Calculated properties

At the DFT-r2SCAN level, GeIn [I-4m2] shows a volume of 22.6 Å³ per atom.

According to DFT-PBE, wurtzite tin carbide has a volume of 16.4 Å³ per atom.

At the DFT-PBE level, α-quartz silica [P3_221] ((10-10) plane strained biaxially by +2.4%) shows a volume of 14.0 Å³ per atom. Experiment gives unstrained SiO2 (P3121) a volume of 12.62 Å³/atom (diffraction).

According to PET-OMat-S (machine-learned potential), Mn6N2NiPt [P4/mmm] ((001) plane strained biaxially by -2.4%) has a volume of 11.3 Å³ per atom.

At the DFT-PBE level, HfO4W [Cmmm] shows a volume of 12.2 Å³ per atom.

According to r2SCAN+rVV10, hcp yttrium (uniaxial [11-20] strain of -0.75%) has a volume of 33.0 Å³ per atom. Measurements on unstrained Y (P63/mmc) find a volume of 33.01 Å³/atom (diffraction).

According to GFN1-xTB (tight binding), Al2As2GaP [P3m1] has a volume of 22.1 Å³ per atom.

According to DFT-PBE, HgS8Zn7 [P3m1] has a volume of 21.0 Å³ per atom.

According to DFT-PBEsol, Ag7AuInSn [Pm] (uniaxial [001] strain of +1.6%) has a volume of 18.2 Å³ per atom.

According to SevenNet-0 (machine-learned potential), Cd2N4WZn [Pc] ((001) plane strained biaxially by -0.75%) has a volume of 14.7 Å³ per atom.

According to DFT-PBE, CN2Ti2V [P-3m1] (remark: doubtful) has a volume of 9.5 Å³ per atom.

According to DFT-r2SCAN, HgMnTe2 [P-3m1] has a volume of 29.3 Å³ per atom.

According to DFT-PBEsol, FeO6RuSc2 [R3] has a volume of 10.8 Å³ per atom.

According to PET-OMAD-S (machine-learned potential), InF3 (indium fluoride) [R-3c] (at 12 GPa) has a volume of 12.0 Å³ per atom. Experimentally, InF3 (R-3c) at ambient pressure has a volume of 15.19 Å³/atom (diffraction).

At the DFT-PBEsol level, La2O3 [P6/mmm] (-2% biaxial strain in the (0001) plane) shows a volume of 21.6 Å³ per atom. Experiment gives unstrained La2O3 (Ia-3) a volume of 18.62 Å³/atom (diffraction).

According to DFT-PBEsol, MgZn [P-6m2] (+0.75% biaxial strain in the (0001) plane) has a volume of 17.6 Å³ per atom.

At the MACE-MPA-0 (machine-learned potential) level, GeZr2SiO8 [Cmm2] (Cmm2 order with 60% unlike pairs) shows a volume of 11.0 Å³ per atom.

At the GFN1-xTB (tight binding) level, Chevrel-phase Mo6PbS8 ((0001) plane strained biaxially by +3%) shows a volume of 20.8 Å³ per atom. In the lab, unstrained Mo6PbS8 (R-3) shows a volume of 18.63 Å³/atom (diffraction).

At the rev-vdW-DF2 level, Mo2S8VW [Imm2] ((010) plane strained biaxially by -1.2%) shows a volume of 17.3 Å³ per atom.

According to DFT-PBE, Al2LaO6Y [P-3m1] has a volume of 12.9 Å³ per atom.

At the DFT-PBE level, STeZn2 [P3m1] (at 1.5 GPa) shows a volume of 24.1 Å³ per atom.

At the MACE-MPA-0 (machine-learned potential) level, Al3O6Y [C2/m] ((001) plane strained biaxially by -0.75%) shows a volume of 11.5 Å³ per atom.

At the DFT-PBE level, YAu2Si2 [I4/mmm] shows a volume of 18.7 Å³ per atom.

At the DFT-PBEsol level, Pr2O3 [P6/mmm] shows a volume of 20.2 Å³ per atom. Experimentally, Pr2O3 (P321) has a volume of 15.40 Å³/atom (diffraction).